Q: What does DFT-HSE06 give for Sc₆TeSSe (Cm, No. 8)?
A: The computed energy gap is 0.00 eV.

Task: estimate the evGW0@PBEsol result for LaAu2InO4 (C2/m).
Answer: computed energy gap 2.69 eV

Q: What does HSE03 give for YFeC₂ (P4/nmm, No. 129)?
A: The computed energy gap is 0.00 eV.

Task: estimate the r2SCAN+SOC result for Nb3W5 (Im-3m).
Answer: computed energy gap 0.00 eV

Task: estimate the rev-vdW-DF2 result for C₂I₄O₂Pt₂ (C2/c, No. 15) (at 2 GPa).
Answer: computed energy gap 1.18 eV

Task: estimate the DFT-r2SCAN result for HfZr₅GaSb₂ (Amm2, No. 38) (-2% biaxial strain in the (001) plane).
Answer: computed energy gap 0.00 eV

Task: estimate the CAM-B3LYP result for Ba2BiTaO6 (C2/m) (+1.5% uniaxial strain along [001]).
Answer: computed energy gap 6.34 eV
When Ba2BiTaO6 (R-3) is measured, the band gap is 3.2 eV (film, 40 nm, optical absorption).

Task: estimate the DFT (LDA) result for C₇H₈N₂O₂ (P-1, No. 2).
Answer: computed energy gap 2.25 eV

Task: estimate the DFT-HSE06 result for beta-SnSe (+1.5% biaxial strain in the (001) plane).
Answer: computed energy gap 0.51 eV
Experiment gives unstrained SnSe (orthorhombic distorted rocksalt) a band gap of 0.9 eV.

Task: estimate the SCAN result for PbHg₄S₅ (I4/mmm, No. 139).
Answer: computed energy gap 0.00 eV

Task: estimate the DFT-HSE06 result for Ti4PtNiAl6 (Imm2) (+1% biaxial strain in the (001) plane, other dimensions held).
Answer: computed energy gap 0.00 eV

Task: estimate the HSE06+D3(BJ) result for Po₃Bi₂ (R-3m, No. 166).
Answer: computed energy gap 0.00 eV

Task: estimate the DFT-PBEsol result for MgIrRuCoC (Pmmm).
Answer: computed energy gap 0.00 eV

Task: estimate the optPBE-vdW result for Fe₇Co₂ (P-3m1, No. 164).
Answer: computed energy gap 0.00 eV

Q: What does DFT-r2SCAN give for AgAu₃Hg₄S₄ (P-1, No. 2) (-1.5% biaxial strain in the (100) plane)?
A: The computed energy gap is 1.04 eV.

Q: What does r2SCAN+rVV10 give for C₈H₁₈N₄O₆ (P2₁/c, No. 14) (at 0.5 GPa)?
A: The computed energy gap is 3.90 eV.